First-principles data

Calculations on Cl substituting for S in Hf3SSe3Te2 (P3m1) (1 in 4) with optB88-vdW yield an electronic density of states near the Fermi level (within about 0.4 eV) of 0.272 states/eV per atom.
With mBEEF, we obtain for Te$_{\mathrm{Sb}}$ in triclinic Ge$_{2}$SbS$_{3}$ (P-1) (1 of 6 replaced) an electronic density of states near the Fermi level (within about 0.4 eV) of 0.174 states/eV per atom.
Calculations on cubic La$_{6}$In$_{2}$C (Fm-3m) with GGA-PBEsol yield an electronic density of states near the Fermi level (within about 0.4 eV) of 0.994 states/eV per atom.
With GGA-PBEsol, we obtain for Au$_{\mathrm{i}}^{×}$ in EuGe2-type barium silicide (periodic cell with 27 atoms) an electronic density of states near the Fermi level (within about 0.4 eV) of 0.337 states/eV per atom.
Calculations on H$_{\mathrm{i}}^{×}$ in monoclinic Sr$_{6}$AgIn (C2/m) (periodic cell with 32 atoms) with r²SCAN+D3(BJ) yield an electronic density of states near the Fermi level (within about 0.4 eV) of 0.883 states/eV per atom.
With GGA-PBEsol, we obtain for Ag$_{\mathrm{Mg}}$ in hexagonal MgTa$_{3}$B$_{8}$ (P6/mmm) (1 of 4 replaced) an electronic density of states near the Fermi level (within about 0.4 eV) of 0.250 states/eV per atom.
With r²SCAN, we obtain for L10 NiPt (P4/mmm) an electronic density of states near the Fermi level (within about 0.4 eV) of 1.040 states/eV per atom, an electron spin polarization in an energy window around E$_{F}$ of -59.35 % and a maximum spin magnetic moment on a single atom of 0.961 μB. When Ni0.5Pt0.5 (alloy, Fm-3m) is measured, the ordered moment is 0.28 μB (for Ni, magnetic diffuse neutron scattering).
With r²SCAN, we obtain for Ge$_{\mathrm{Bi}}$ (5-fold site) in orthorhombic Ba$_{2}$Ag$_{4}$Bi$_{3}$Sb (C222) (1 of 9 replaced) an electronic density of states near the Fermi level (within about 0.4 eV) of 0.363 states/eV per atom.
With HSE06, we obtain for V$_{\mathrm{Ge}}^{×}$ in tetragonal Mg$_{2}$AgGeTe$_{4}$ (I-42m) (periodic cell with 32 atoms) an electronic density of states near the Fermi level (within about 0.4 eV) of 0.036 states/eV per atom.
Calculations on Zn$_{\mathrm{i}}^{×}$ in orthorhombic Ca$_{5}$MgZn$_{2}$ (Fmmm) (periodic cell with 32 atoms) with HSE06 yield an electronic density of states near the Fermi level (within about 0.4 eV) of 0.727 states/eV per atom.
Calculations on Hf$_{\mathrm{Zr}}$ in trigonal Zr$_{6}$C$_{2}$N (P-31m) (1 of 18 replaced) with HSE06 (remark: doubtful: the cells may differ in a second way, such as a distortion that only some of them made, so their differences needn't come from the stated change) yield an electronic density of states near the Fermi level (within about 0.4 eV) of 0.519 states/eV per atom.
Calculations on tetragonal La$_{4}$Ni$_{3}$Sb$_{8}$ (P-4m2) with rev-vdW-DF2 yield an electronic density of states near the Fermi level (within about 0.4 eV) of 0.580 states/eV per atom.